Computed values

r²SCAN+rVV10 run on InOF (space group Pbcm, #57) finished: total magnetic moment per atom = 0.00 μB/atom
r²SCAN+U run on Rb2CoWTe2O12 (space group C2/m) finished: mass of O₂ liberated in step 1 per unit mass of starting material = 0.9 %
r²SCAN run on BaTb₂Ir₆(0001) (space group P-3m1, #164) finished: surface energy per unit area = 0.71 J/m^2
r²SCAN run on GeNb3S6 (space group P63/mcm) finished: volume per atom = 19.8 A^3/atom [measured: volume 19.47 Å³/atom (diffraction)]
r²SCAN+U run on Hf₃W₂(PO₄)₆ (space group R3, #146) finished: theoretical density = 5.03 g/cm3, signed distance to the hull of all other phases (positive above) = 44 meV atom⁻¹
r²SCAN run on Ti₂Mo₄CoAl (space group R-3m, #166) finished: volume per atom = 15.1 A^3/atom
r²SCAN+rVV10 run on BaAg₂Se₂ (space group I4/mmm, #139) finished: modulus of rigidity = 23 GPa, tensile modulus = 61 GPa
r²SCAN run on Hf₂GaAl (space group C2/m, #12) finished: computed bandgap = 0.00 eV